Simulation summary

* Cu2 Li1 Y3 (space group P4/mmm), on the lattice of Y3PdCu2: DFT (r2SCAN) average nearest-neighbour interatomic distance 2.968 Å, mean Li-site bond distance (CN = 8) 3.122 Å
* Zr3Mo (space group Cmmm): DFT (r2SCAN) calculated E_gap 0.00 eV
* Pd2 Ta1 (space group Immm): hybrid DFT (HSE06) calculated E_gap 0.00 eV
* Ta2NbAsP2 (space group Amm2), -3% uniaxial strain along [001], other dimensions held: DFT (r2SCAN) (remark: without LO-TO splitting) highest optical phonon frequency at Γ 390 cm^-1
* Al3W2V (space group P4/mmm): DFT (r2SCAN) calculated E_gap 0.00 eV
* F1 Ga1 K2 O2 (space group P-3m1): DFT (PBEsol) conduction-band effective mass 0.40 m0
* Ag1 K1 O2 (space group C2/c), +1% biaxial strain in the (001) plane: PET-OMat-S (machine-learned potential) mean atomic volume 21.2 A^3/atom
* Hf1 Ru2 Ti1 (space group Fm-3m), +2.4% biaxial strain in the (001) plane: DFT (r2SCAN) N(E) within ~0.2 eV of EF 0.198 states/eV per atom, Fermi-surface average of vF 4.669 10⁵ m/s, strain energy per atom 25.76 meV atom⁻¹, mean in-plane stress (negative in compression) 10.60 GPa
* eta-Mn3N2, -1.6% uniaxial strain along [001]: hybrid DFT (HSE06) N(E) within ~0.4 eV of EF 0.152 states/eV per atom, max. atomic spin moment ms 3.900 μ_B, strain energy per atom 3.202 meV atom⁻¹, σ (uniaxial, tension positive) -5.605 GPa; vs measured: unstrained Mn3N2 (I4/mmm): ordered moment = 3.4 μB (for Mn, 11 K, neutron powder diffraction)
* Pb2 Rh1 (space group Fm-3m): PBEsol+DMFT largest screened d-shell local moment in the paramagnetic phase 0.044 μ_B, largest instantaneous d-shell magnetic moment 1.126 μ_B, quasiparticle mass enhancement factor m*/mb 1.062
* O6 Sc3 Y1 (space group R-3): r²SCAN+D3(BJ)-ATM static dielectric constant 16.5
* KCa2TaO5 (space group Immm): hybrid DFT (HSE06) compression modulus 119 GPa
* rhombohedral LaAlO3, -4.5% biaxial strain in the (0001) plane: MACE-MPA-0 (machine-learned potential) strain energy per atom 63.46 meV atom⁻¹, mean in-plane stress (negative in compression) -21.28 GPa
* Cu1 O2 Y2 (space group I4/mmm): hybrid DFT (HSE06) softest optical mode frequency at q = 0 (negative if unstable) 68.51 cm^-1
* Al5 As2 P3 (space group I-4m2): SOGGA harmonic mean of the directional hole effective masses 0.314 m0
* B2 NiAl (space group Pm-3m), +2% uniaxial strain along [110], other dimensions held: optB88-vdW (remark: without LO-TO splitting) highest optical phonon frequency at Γ 279 cm^-1